Simulation summary

Zr3Cu3O (Fd-3m); r²SCAN; volume per atom 14.8 Å3/atom
BaZn2Si2O7 (Cmcm); r2SCAN+rVV10; volume per atom 13.8 Å3/atom; vs lab value: BaZn2Si2O7 (Cmc21): volume = 13.93 Å³/atom (diffraction)